First-principles data

1. O6 Pb1 Sn1 Zr2 (Pmm2): PBE mean electron mass 0.36 m_e
2. zinc-blende cadmium sulfide (F-43m): Stillinger-Weber (force field) shear modulus (Hill average) 41.66 GPa, Young's modulus (Hill average) 101.8 GPa, elastic constant C11 108.0 GPa, elastic constant C12 37.56 GPa, elastic constant C44 46.58 GPa; vs measured: CdS (P63mc): shear modulus 15 GPa, Young's modulus 42 GPa
3. Bi1 Cd2 O6 Ta1 (R-3), -3% (0001) biaxial strain, out-of-plane dimension fixed: PBE mean distance to the nearest neighbour 2.055 Å, shortest distance from Bi to its first shell of neighbours 2.316 Å, longest distance from Bi to its first shell of neighbours 2.316 Å
4. LaNiHgSi (Cmmm), -1% biaxial strain in the (001) plane: PBE density of states within about 0.2 eV of the Fermi level 0.669 states/eV per atom, energy relative to the unstrained cell 2.007 meV/atom, mean in-plane stress, positive in tension -1.599 GPa
5. Nb1 S4 W1 (P-6m2), +0.5% (0001) biaxial strain: LAK density of states within about 0.2 eV of the Fermi level 0.427 states/eV per atom
6. Ga1 In1 O7 Zn4 (P6_3/mmc), -1.2% (0001) biaxial strain: PBE energy relative to the unstrained cell 2.799 meV/atom, mean in-plane stress, positive in tension -3.070 GPa
7. α-Ti3Au (Pm-3m): PBE volume 16.9 Å³/atom; vs measured: volume 17.83 Å³/atom (diffraction)
8. C3 Hf2 N3 Ti4 (Cm): PBEsol density of states within about 0.4 eV of the Fermi level 0.302 states/eV per atom
9. manganese telluride (P6_3/mmc), +1% [11-20] uniaxial strain: LDA (remark: not the ground state) calculated band gap 0.00 eV; vs measured: MnTe (P63/mmc): band gap 1.3 eV (roughly, an indirect gap, at liquid-helium temperature, on a bulk sample)
10. aluminum nitride (F-43m): PBE+D3(BJ) mean electronic relative permittivity 4.595; vs measured: electronic permittivity 4.2 (zinc blende)
11. scandium tantalate (P2_1), +1.5% (100) biaxial strain: SevenNet-0 (machine-learned potential) energy relative to the unstrained cell 5.536 meV/atom, mean in-plane stress, positive in tension 5.173 GPa
12. β-platinum dioxide (Pnnm), -2.4% (001) biaxial strain: PBE energy relative to the unstrained cell 15.55 meV/atom, mean in-plane stress, positive in tension -9.358 GPa